compound; space group; method; V/N [Å3/atom]; measured
hexagonal LaPtIn; P-62m, no. 189; r2SCAN+rVV10; 23.6; -
hexagonal Au5Sn; P-62m, no. 189; DFT (r2SCAN); 18.4; Au5Sn (R32): volume 17.88 Å³/atom (diffraction)
trigonal CaYGeBr; P3m1, no. 156; DFT (r2SCAN); 29.4; -
hexagonal Ti2SnN; P63/mmc, no. 194; DFT (r2SCAN); 14.5; -